Computed values

Formula	Space group	System	Functional	Remark	Result	lab value
NbMo2Co3	P-6m2	-	MACE-MPA-0 (machine-learned potential)	-	B$_{0}$ 209 GPa	-
cubic NbFeCo$_{4}$	F$\bar{4}$3m, cubic	-	r²SCAN	doubtful: it includes the strain energy of another functional's geometry	formation enthalpy 0.0 eV atom⁻¹	-
hexagonal NaLiB$_{2}$C$_{2}$	P$\bar{6}$m2, hexagonal	SL with (m, n) = (2, 2)	PBEsol	-	formation enthalpy -0.2 eV atom⁻¹	-
trigonal Ni$_{2}$TeSe$_{3}$S$_{3}$	P31m, trigonal	SL with (m, n) = (1, 1)	PBEsol	-	mean density of states in a window of roughly ±0.4 eV centred on E$_{F}$ 0.545 states/eV per atom; G$_{H}$ 23.90 GPa; polycrystalline Young's modulus (Hill) 63.96 GPa; frequency of the highest optical mode at Γ in the computed cell 281.5 1/cm; Hill-averaged Poisson ratio 0.338; longitudinal wave speed c$_{L}$ in a polycrystal 4.074 km s⁻¹	-
delafossite CuAlO2	R-3m	-	PBEsol	doubtful	harmonic average of the effective mass of holes over crystal directions 2.109 m0	hole mass 0.6 m_e (delafossite 3R, single crystal, in the basal plane, 300 K, ARPES)
orthorhombic Pt$_{5}$Pb	Cmmm, orthorhombic	-	PBEsol	-	mean density of states in a window of roughly ±0.4 eV centred on E$_{F}$ 0.862 states/eV per atom	-
tetragonal La$_{2}$Lu$_{2}$Ge$_{2}$O	I4/mmm, tetragonal	-	optPBE-vdW	-	calculated band gap 0.0 eV	-
trigonal SnTeSe	P3m1, trigonal	SL with (m, n) = (1, 1)	rev-vdW-DF2	-	volume 28 Å³/atom	-
TiCo2Si	Fm-3m	-	v2-sregTM	-	net spin moment 0.5 μB per atom	saturation moment per atom 0.4725 μB (polycrystal, 2 K, SQUID-VSM saturation magnetization)
tetragonal Hf$_{2}$CrCd	P4/mmm, tetragonal	-	PBEsol	-	c$_{33}$ 134.3 GPa; c$_{44}$ 55.12 GPa; frequency of the highest optical mode at Γ in the computed cell 219.3 1/cm; Hill-averaged Poisson ratio 0.335; longitudinal wave speed c$_{L}$ in a polycrystal 3.949 km s⁻¹; transverse wave speed c$_{T}$ in a polycrystalline solid 1.966 km s⁻¹	-
AlB2-type magnesium diboride	P6/mmm, hexagonal	-	r²SCAN	-	volume 10 Å³/atom	volume 9.68 Å³/atom (diffraction)
tetragonal TaSbRh$_{6}$	P4/mmm, tetragonal	SL with (m, n) = (1, 1)	r2SCAN+rVV10	doubtful: it includes the strain energy of another functional's geometry	formation enthalpy -0.5 eV atom⁻¹	-